## scheelite-type calcium molybdenum oxide, biaxially strained by +0.8% in the (100) plane
r2SCAN meta-GGA results
volume: 13.1 Å³ per atom
measured: unstrained CaMoO4 (I41/a): volume 12.99 Å³/atom (298 K, diffraction)

## trigonal Bi$_2$Ti$_3$ScP$_2$ [P3m1], P3m1 chemical order, 24% hetero-pairs
rMS-RPBEl results
remark: doubtful: a label or description may not fit the structure that was computed
density of states within about 0.4 eV of the Fermi level: 0.624 states/eV per atom

## triclinic C$_8$H$_6$N$_2$O$_2$Te$_4$ [P$\bar{1}$], at p = 1.5 GPa
r²SCAN+D3(BJ) results
lattice constant a: 3.928 Å
lattice constant b: 6.712 Å
lattice constant c: 11.45 Å
density: 3.877 g/cm³
mean distance to the nearest neighbour: 1.367 Å

## orthorhombic Bi$_2$PbBa [Cmcm]
DFT-LDA results
formation energy: -0.53 eV per atom

## cubic GaNiPdHf [F$\bar{4}$3m]
rSCAN results
remark: doubtful: it includes the strain energy of another functional's geometry
formation energy: -0.62 eV per atom

## hexagonal Al$_3$PtTi$_2$ [P6$_3$/mmc], biaxially strained by +3% in the (0001) plane
HSE06 hybrid DFT results
remark: doubtful
magnetic moment: 0.49 μB per atom

## tetragonal PtTa$_2$SiGe [I4/m]
r2SCAN meta-GGA results
formation energy: -0.36 eV per atom

## SiCl3 [R-3], at 0.5 GPa
HSE06+BSE results
median energy of the optical transitions: 9.209 eV

## orthorhombic Ru$_6$WSi$_5$ [Cmmm]
r2SCAN meta-GGA results
formation energy: -0.41 eV per atom

## Pt3Mn4 [R3], at 10 GPa
r2SCAN meta-GGA results
remark: not the ground state
density of states within about 0.2 eV of the Fermi level: 0.604 states/eV per atom
spin polarisation near the Fermi level: -33.99 %
largest spin moment on one atom: 3.965 μB

## cubic RhTlCs$_2$F$_6$ [Fm$\bar{3}$m]
WC results
volume: 18.9 Å³ per atom

## triclinic C$_{14}$H$_{12}$Br$_4$ [P$\bar{1}$], at p = 1 GPa
HSE06+D3 results
electron effective mass: 0.97 electron masses